Computed values

| Crystal | Space group | Case | Theory | Volume [Å³ per atom] | observed |
|---|---|---|---|---|---|
| orthorhombic TiCl2 | Fmm2, orthorhombic | - | DFT (LDA) | 18.1 | - |
| hexagonal CsScS2 | P6_3/mmc, hexagonal | external pressure of 1.5 GPa | DFT-HSE06 | 25.1 | - |
| B19 VPt | - | under uniaxial strain of +3.6% in the [100] direction | MEAM (force field) | 14.3 | unstrained VPt (P4/mmm): volume 14.08 Å³/atom (diffraction) |
| cubic Ir7Hg | Fm-3m, cubic | (111) in-plane biaxial strain of -1% | PET-MAD-S 1.6 (machine-learned potential) | 14.6 | - |